| Crystal | Symmetry | Case | Functional | Remark | Result | measured |
|---|---|---|---|---|---|---|
| Mn2Hf3Si4 | C2/m | - | DFT (PBEsol) | - | density of states N(E) averaged over approximately E_F ± 0.2 eV 0.547 states/eV per atom | - |
| CrSi₂ | No. 70 | [010], [100] shear strain component = +2.25% | mBJ | - | photon energy at which the absorption coefficient reaches 10 μm⁻¹ 0.915 eV; reflectivity at 589 nm 50.10 %; real part of the complex refractive index at 589 nm 4.346; extinction coefficient κ (λ = 589 nm) 2.502; real part of the complex refractive index at 193 nm 2.362; extinction coefficient κ (λ = 193 nm) 3.930 | CrSi2 (P6222): refractive index 5.3 (film, optical constants measured by Bost and Mahan) |
| RbMg4Sb3 | P4/mmm | -0.5% uniaxial strain along [001] | DFT (PBEsol) | - | volume per atom 30 A^3/atom | - |
| Lu₂Co₃NiSi₄ | No. 24 | - | r2SCAN meta-GGA | - | density of states N(E) averaged over approximately E_F ± 0.4 eV 0.580 states/eV per atom; relative energy vs. C222 ordering 2.421 meV/atom | - |
| SiBi4Se7 | P-3m1 | - | HSE06 hybrid DFT | - | computed minimum direct energy gap 0.818 eV | - |
| YB6 | Pm-3m | - | LAK | - | computed VBM–CBM gap 0.0 eV | - |
| RaBi₂O₆ | No. 162 | at the lattice parameters of RaSb₂O₆ | HSE06 hybrid DFT | - | computed VBM–CBM gap 3.4 eV | - |
| Ca₃Ga₂O₆ | No. 139 | +1% uniaxial deformation along [100] | PET-OMat-S (machine-learned potential) | - | volume per atom 13 A^3/atom | - |
| ZrCoZn5 | P4/mmm | - | PET-OMat-S (machine-learned potential) | - | volume per atom 16 A^3/atom | - |
| Nb2MoIr | Fm-3m | - | HSE06 hybrid DFT | - | C44 108.2 GPa; polycrystalline Poisson's ratio ν (Hill average) 0.310; polycrystalline longitudinal sound velocity 5.850 km/s; transverse sound velocity v_t of the polycrystalline aggregate 3.072 km/s; θ_D^el 405.0 K | - |
| Ta4AlPb | I422 | - | vdW-DF3-opt2 | doubtful: it includes the strain energy of another functional's geometry | formation enthalpy 0.3 eV per atom | - |
| Sc₃Pd₂Al₃Ga | No. 174 | - | MACE-MPA-0 (machine-learned potential) | - | volume per atom 18 A^3/atom | - |
| BaEuCu2Se2F2 | P4mm | - | r2SCAN meta-GGA | - | maximum atom-resolved spin moment 6.565 μB | - |
| BeZnTe2 | Pna21 | - | AM05 | doubtful: it includes the strain energy of another functional's geometry | formation enthalpy -0.4 eV per atom | - |
| SrIn | No. 166 | CuPt-type before relaxation | DFT (PBEsol) | - | C13 19.26 GPa; C33 63.77 GPa; C44 22.54 GPa; E − E(R3̄m) 118.7 meV/atom; polycrystalline Poisson's ratio ν (Hill average) 0.337; polycrystalline longitudinal sound velocity 2.789 km/s | - |
| Zr₃S₂Te₂Se₂ | No. 1 | P1 atomic arrangement with 53% mixed pairs | DFT-LDA | doubtful: it includes the strain energy of another functional's geometry | energy per atom referenced to the P1-ordered phase with 67% unlike pairs 0.458 meV/atom | - |
| BeZn₄Se₃Te₂ | No. 44 | - | HSE06 hybrid DFT | - | computed VBM–CBM gap 2.2 eV | - |
| AgCu₄In₃ | No. 156 | - | r2SCAN meta-GGA | - | unit cell dimension a 3.031 Å; unit cell dimension c 17.26 Å; density ρ 8.539 g/cm³; average nearest-neighbour interatomic distance 2.658 Å | - |
| MoRu5 | Cmmm | - | PET-OMat-S (machine-learned potential) | - | volume per atom 14 A^3/atom | - |
| Au₂InSn | No. 166 | - | MACE-MPA-0 (machine-learned potential) | doubtful: it relaxed to a cell whose proportions differ from the given one's by over 8% | formation enthalpy -0.2 eV per atom | - |
| β-NiC₂O₄ | - | - | r2SCANh | - | magnetization M 0.0 μB per atom | - |
| CaGeTe₂ | No. 123 | - | HSE06 hybrid DFT | - | formation enthalpy -0.9 eV per atom | - |
| NaTaF6 | Fm-3m | +2% biaxial strain in the (111) plane | HSE06 hybrid DFT | - | volume per atom 19 A^3/atom | - |
| Mo₂RhCo | No. 123 | - | r2SCAN meta-GGA | - | volume per atom 14 A^3/atom | - |
| Cr2MoS2Se4 | P3m1 | - | rVV10 | - | photon energy at which the absorption coefficient reaches 10 μm⁻¹ 1.205 eV; reflectivity at 589 nm 45.55 %; real part of the complex refractive index at 589 nm 4.477; extinction coefficient κ (λ = 589 nm) 1.701; real part of the complex refractive index at 193 nm 1.181; extinction coefficient κ (λ = 193 nm) 1.720 | - |
| Mg₃BN₃ | No. 123 | (001) in-plane biaxial strain of -1% | r2SCAN meta-GGA | - | median optical transition energy E_med 7.910 eV; strain energy 2.187 meV/atom; direction-averaged in-plane stress σ_ip (positive for tension) -3.133 GPa | - |
| Nb₂Ir₃Zn | No. 123 | at the lattice parameters of Mn₂Ir₃Zn | DFT (PBEsol) | - | average nearest-neighbour interatomic distance 2.581 Å; mean distance between the niobium site and the 12 closest atoms 2.663 Å | - |
| SiGeC2 | P3m1 | at 4 GPa | SevenNet-l3i5 (machine-learned potential) | - | volume per atom 11 A^3/atom | - |
| CrNiF₆ | No. 148 | (0001) in-plane biaxial strain of -1% | r2SCAN meta-GGA | - | magnetization M 0.0 μB per atom | - |
| Sc₂Rh₄ZnSn | No. 166 | - | PET-OMat-S (machine-learned potential) | - | arithmetic mean of the Voigt and Reuss shear moduli 69.66 GPa; E_VRH 181.2 GPa; C11 252.7 GPa; C12 105.6 GPa; C13 96.52 GPa; C33 259.8 GPa | - |
| Cd₃Hg₃S₂Te₄ | No. 156 | - | Stillinger-Weber (force field) | - | C44 17.97 GPa; polycrystalline Poisson's ratio ν (Hill average) 0.319; polycrystalline longitudinal sound velocity 3.302 km/s; transverse sound velocity v_t of the polycrystalline aggregate 1.702 km/s; θ_D^el 181.4 K | - |
| Cd₄HgO₅ | No. 87 | - | MACE-MPA-0 (machine-learned potential) | - | volume per atom 14 A^3/atom | - |